First-principles data

compound & symmetry & system & experiment & functional & remark & result \\
\hline
Mg5Rh2Pt & Pbam & Ni substituting for Pt, 1 in 4 & - & MACE-MPA-0 (machine-learned potential) & - & substitution energy 1.64 eV \\
V4W3Cr & P4/mmm & (110) surface, 6.4 Å film & - & SevenNet-l3i5 (machine-learned potential) & - & surface energy 3.31 J/m2 \\
zirconium disilicide (ZrSi2) & C2/c, No. 15 & zinc-on-silicon substitution (next to 2 Si and 6 Zr), on 1 of 20 sublattice sites & - & DFT-r2SCAN & - & density of states within about 0.4 eV of the Fermi level 0.196 states/eV per atom \\
PbCd2HgSe4 & I-42m & - & - & DFT-HSE06 & - & volume 31.7 Å³/atom \\
distorted perovskite calcium hafnium sulfide & - & (100) slab, 3.5 Å slab & - & DFT-PBEsol & - & electron affinity 4.78 eV \\
L12 VRh3 & - & silver-on-rhodium substitution, on 1 of 24 sublattice sites & - & rev-vdW-DF2 & doubtful: it includes the strain energy of another functional's geometry & substitution energy 1.57 eV \\
sodium nickel dioxide (NaNiO2) & P21/c, No. 14 & (010) slab, 13.5 Å slab & - & HSEsol & doubtful: this k-mesh is coarse for a metal & electron affinity 3.06 eV \\
Nb2Co3Ag & Ama2, No. 40 & (010) slab, 4.1 Å slab & - & DFT-r2SCAN & - & mean distance to the nearest neighbour 2.427 Å; distance between the film's outermost nuclei 2.608 Å; shortest distance between two atoms 2.312 Å \\
Zr3Mn3Ir3SiGe2 & Imm2, No. 44 & - & - & DD-PBE0 & - & calculated band gap 0.76 eV \\
Mg2In4Ga & P1, No. 1 & tin-on-indium substitution (site 8 of 8), on 1 of 16 sublattice sites & - & DFT-HSE06 & - & density of states within about 0.4 eV of the Fermi level 0.364 states/eV per atom \\
CsLiCl2 & P4/nmm, No. 129 & tellurium-on-chlorine substitution (6-fold site), on 1 of 16 sublattice sites & - & optB88-vdW & doubtful: it includes the strain energy of another functional's geometry & substitution energy 4.00 eV \\
Ta7Ni6 & R-3m, No. 166 & (10-11) slab, 8.3 Å slab & - & DFT-PBEsol & - & work function 4.40 eV \\
Sr2Cu & C2/m & neutral O interstitial, 36-atom cell, Cu-rich & - & SOGGA & doubtful: it includes the strain energy of another functional's geometry & defect formation energy -4.78 eV \\
Ca4SnP & P4/mmm, No. 123 & - & - & DFT-r2SCAN & - & density of states within about 0.2 eV of the Fermi level 0.390 states/eV per atom \\
Li3SrTa4O12 & Im-3, No. 204 & - & - & r2SCAN+D3(BJ)-ATM & - & density of states within about 0.4 eV of the Fermi level 0.139 states/eV per atom \\
Y2PtSi & - & (001)-oriented slab, ca. 7 Å thick, in the ordered crystal's own setting, outermost Y sites occupied by La & - & DFT-r2SCAN & - & density of states within about 0.2 eV of the Fermi level 0.281 states/eV per atom \\
WPd3 & Pmmn & (100) surface, 9.0 Å film & - & DFT-HSE06 & - & density of states within about 0.2 eV of the Fermi level 0.588 states/eV per atom \\
Pt3Ni & Pmmm, No. 47 & (110) slab, 4.4 Å slab & - & DFT-HSE06 & - & density of states within about 0.2 eV of the Fermi level 0.540 states/eV per atom; largest spin moment on one atom 1.526 μB \\
Mg2Y3 & P4/mmm & (101) surface, 10.9 Å film & - & PET-MAD-S 1.6 (machine-learned potential) & - & surface energy 1.05 J/m2 \\
Mo2Cr3C2 & C2/m, No. 12 & - & - & PET-OMat-S (machine-learned potential) & - & energy of formation -0.10 eV/atom \\
germanium diarsenide (GeAs2) & Pbam, No. 55 & 2D sheet, 1L & - & PET-OMat-S+D3(BJ) (machine-learned potential) & - & cleavage energy 0.44 J/m2 \\
Sc3HfSn2C2 & P3m1, No. 156 & (11-20) slab, 6.7 Å slab & - & DFT-r2SCAN & - & surface energy 1.73 J/m2 \\
BaSr2In3 & P4/mmm & - & - & PET-OMat-S (machine-learned potential) & doubtful: it relaxed to a cell whose proportions differ from the given one's by over 8% & shear modulus (Hill average) 14.42 GPa; Young's modulus (Hill average) 37.27 GPa; elastic constant C11 38.73 GPa; elastic constant C12 21.30 GPa; elastic constant C13 27.59 GPa; elastic constant C33 40.62 GPa \\
Sc6FeCoAg4 & Amm2, No. 38 & - & - & DFT-PBEsol & - & calculated band gap 0.00 eV \\
CdZnSSe & Pmn21, No. 31 & - & Cd0.5Zn0.5S0.5Se0.5 (wurtzite, P63mc): band gap = 2.43 eV (film, 300 K, optical transmission) & DFT-r2SCAN & - & calculated smallest direct gap 1.705 eV \\
Bi3SbS3Te3 & Cm, No. 8 & neutral interstitial copper atom, supercell of 30 atoms & - & r2SCAN+D3(BJ)-ATM & doubtful & calculated widest gap near the Fermi level 0.740 eV \\
NaCd4P3 & R-3m & (11-20) surface, 4.3 Å film & - & PBEsol+D3(BJ) & - & electron affinity 2.49 eV \\
vacancy-ordered double perovskite rubidium hexachlorostannate(IV) & - & barium-on-rubidium substitution, on 1 of 8 sublattice sites & - & MACE-MPA-0 (machine-learned potential) & - & substitution energy -2.17 eV \\
Rh2CuGe & Fm-3m, No. 225 & neutral interstitial nitrogen atom, supercell of 32 atoms & - & DFT-PBEsol & - & density of states within about 0.4 eV of the Fermi level 0.418 states/eV per atom \\
CaAl2Te4 & Cccm & Si substituting for Al, 1 in 12 & - & DFT-PBEsol & - & substitution energy 1.68 eV \\
Y5RhAu4 & P4/mmm & (110) surface, 9.9 Å film & - & DFT-PBEsol & doubtful & density of states within about 0.2 eV of the Fermi level 0.742 states/eV per atom \\
wolframite-type gallium orthotantalate & - & - & - & DFT (LDA) & doubtful & hole mass (harmonic mean over directions) 2.055 m_e \\